Calculated properties

Formula & Space group & Case & Theory & Remark & Result & measured \\
\hline
ordered In0.25Ga0.75P0.75As0.25 & Amm2, No. 38 & point defect Ge_Ga (next to 1 As and 3 P), 1 in 12 & DFT (PBEsol) & - & calculated widest gap near the Fermi level 0.541 eV; calculated gap between filled and empty levels 0.000 eV & - \\
orthorhombic strontium digermanide & - & point defect Ca_Sr (9-fold site), 1 in 8 & TPSSh & - & calculated widest gap near the Fermi level 0.755 eV; calculated gap between filled and empty levels 0.755 eV & - \\
Ac2SnAt2 & - & Ge substituting for Sn in a sheet, 1 in 7 & HISS & - & calculated widest gap near the Fermi level 0.965 eV; calculated gap between filled and empty levels 0.965 eV & - \\
Ag3PO4 (silver orthophosphate) & P-1, No. 2 & point defect Ge_P, 1 in 4 & HSE06 hybrid DFT & - & calculated widest gap near the Fermi level 1.548 eV; calculated gap between filled and empty levels 0.000 eV & - \\
ordered Hg0.6Zn0.4Se & Cm, No. 8 & point defect Cd_Hg (site 2 of 3), 1 in 9 & HISS & - & calculated widest gap near the Fermi level 1.143 eV; calculated gap between filled and empty levels 1.143 eV & - \\
La5NO2S4 & P-1, No. 2 & - & HSE06 hybrid DFT & - & calculated widest gap near the Fermi level 2.298 eV; calculated gap between filled and empty levels 2.298 eV & - \\
Ag2HgGeTe4 & I-4, No. 82 & point defect Cd_Hg, 1 in 4 & HSE06 hybrid DFT & - & calculated widest gap near the Fermi level 0.584 eV; calculated gap between filled and empty levels 0.584 eV & - \\
LiCuIn2Se4 & I-42m, No. 121 & point defect Cd_In, 1 in 8 & DFT (PBEsol) & - & calculated widest gap near the Fermi level 0.387 eV; calculated gap between filled and empty levels 0.000 eV & undoped LiCuIn2Se4 (alloy, I-42d): band gap 1.5 eV \\
TiMnIrGe & F-43m, No. 216 & neutral point defect Ge_Ir, 32-atom cell & PBEsol0 & - & calculated widest gap near the Fermi level 1.195 eV; calculated gap between filled and empty levels 1.195 eV; net spin moment of the cell 1 μB; largest spin moment on one atom 0.262 μB & - \\
ScAu3O6 & P-1, No. 2 & - & B3LYP & - & calculated widest gap near the Fermi level 2.844 eV; calculated gap between filled and empty levels 2.844 eV & - \\
majindeite (Mg2Mo3O8) & - & - & B1WC & doubtful: this method may have relaxed the cell to another structure than the given one & calculated widest gap near the Fermi level 1.960 eV; calculated gap between filled and empty levels 1.960 eV & - \\
InSiTe3 & P-31m, No. 162 & point defect Lu_In, 1 in 6 & HISS & - & calculated widest gap near the Fermi level 1.162 eV; calculated gap between filled and empty levels 1.162 eV & - \\
chalcopyrite ZGP & - & point defect Sn_Ge, 1 in 16 & DD-r²SCANH & - & calculated widest gap near the Fermi level 1.926 eV; calculated gap between filled and empty levels 1.926 eV & undoped ZnGeP2 (I-42d): band gap 2.2 eV \\
HgZn2SSe2 & P3m1, No. 156 & point defect Ga_Hg, 1 in 4 & DFT (PBEsol) & - & calculated widest gap near the Fermi level 0.280 eV; calculated gap between filled and empty levels 0.000 eV & - \\
Cd4ZnSTe4 & R3m & - & r2SCAN meta-GGA & - & calculated widest gap near the Fermi level 0.771 eV; calculated gap between filled and empty levels 0.771 eV & - \\
InGa2Al3Sb6 & Cm, No. 8 & neutral point defect In_Ga (site 2 of 2), 36-atom cell & HSE06 hybrid DFT & - & calculated widest gap near the Fermi level 1.125 eV; calculated gap between filled and empty levels 1.125 eV & - \\
CaSnBr4 & C2/m, No. 12 & neutral point defect O_i, 36-atom cell & HSE06 hybrid DFT & - & calculated widest gap near the Fermi level 2.801 eV; calculated gap between filled and empty levels 2.801 eV & - \\
BeCu2SiS4 & I-42m, No. 121 & point defect Te_S, 1 in 20 & CAM-B3LYP & - & calculated widest gap near the Fermi level 5.373 eV; calculated gap between filled and empty levels 5.373 eV & - \\
FeVO4 (ferric vanadate) & I-4m2, No. 119 & neutral vanadium on the iron site, 24-atom cell & HSE06 hybrid DFT & - & calculated widest gap near the Fermi level 1.744 eV; calculated gap between filled and empty levels 0.530 eV; net spin moment of the cell 5 μB; largest spin moment on one atom 3.957 μB & undoped FeVO4 (phase I, P-1): band gap 2.1 eV \\
ordered In0.375Ga0.125Al0.5N & P3m1, No. 156 & neutral point defect Li_i, 48-atom cell & HSE06 hybrid DFT & - & calculated widest gap near the Fermi level 0.611 eV; calculated gap between filled and empty levels 0.000 eV & - \\
AgAlS2 (silver aluminium sulfide) & R-3m, No. 166 & point defect Cu_Ag, 14.3% Cu & revM06 & - & calculated widest gap near the Fermi level 4.181 eV; calculated gap between filled and empty levels 4.181 eV & undoped AgAlS2 (I-42d): band gap 3.13 eV (single crystal, room-temperature gap) \\
Mg2SiO4 (magnesium orthosilicate) & Fd-3m, No. 227 & - & CAM-B3LYP & - & calculated widest gap near the Fermi level 10.43 eV; calculated gap between filled and empty levels 10.43 eV & Mg2SiO4 (forsterite, Pnma): band gap 8.8 eV \\
InGa2Al4N7 & R3m, No. 160 & point defect S_N (site 5 of 7), 1 in 21 & DFT-LDA & - & calculated widest gap near the Fermi level 0.961 eV; calculated gap between filled and empty levels 0.000 eV & - \\
YGe2TaO8 & I-4m2, No. 119 & neutral point defect V_Ge (site 2 of 2), 36-atom cell & DFT (PBEsol) & - & calculated widest gap near the Fermi level 2.192 eV; calculated gap between filled and empty levels 2.192 eV & - \\
SrLa2HfO6 & R3, No. 146 & neutral point defect V_Sr, 40-atom cell & r2SCAN meta-GGA & - & calculated widest gap near the Fermi level 4.515 eV; calculated gap between filled and empty levels 0.043 eV & - \\
Cu2ZnSiS2Te2 & C2 & Se substituting for S, 1 in 8 & DFT-LDA & - & calculated widest gap near the Fermi level 0.566 eV; calculated gap between filled and empty levels 0.566 eV & - \\
ordered GaAs0.625Sb0.375 & P-4, No. 81 & - & HSE06 hybrid DFT & - & calculated widest gap near the Fermi level 0.952 eV; calculated gap between filled and empty levels 0.952 eV & - \\
chalcopyrite AIS & I-42d, No. 122 & point defect Mo_In, 1 in 8 & M11 & doubtful & calculated widest gap near the Fermi level 4.807 eV; calculated gap between filled and empty levels 4.807 eV & undoped AgInS2 (chalcopyrite, I-42d): band gap 1.9 eV (direct, at unspecified low temperature, electroreflectance) \\
hexagonal GeSb4Te7 & P-3m1 & - & PBE0 & - & calculated widest gap near the Fermi level 0.931 eV; calculated gap between filled and empty levels 0.931 eV & GeSb4Te7 (amorphous): optical gap 0.5 eV (film, optical transmission) \\
phenacite-type germanium(IV) nitride & - & point defect Sc_Ge, 1 in 12 & r²SCAN+D3(BJ) & - & calculated widest gap near the Fermi level 2.270 eV; calculated gap between filled and empty levels 0.000 eV & - \\
SrCuF4 & I4/mcm, No. 140 & point defect Cl_F, 1 in 16 & B1WC & doubtful & calculated widest gap near the Fermi level 3.651 eV & - \\
Sn3Ge4S3Te4 & Cm & As substituting for Te (site 1 of 4), 8.33% As & BEEF-vdW & - & calculated widest gap near the Fermi level 0.364 eV; calculated gap between filled and empty levels 0.000 eV & - \\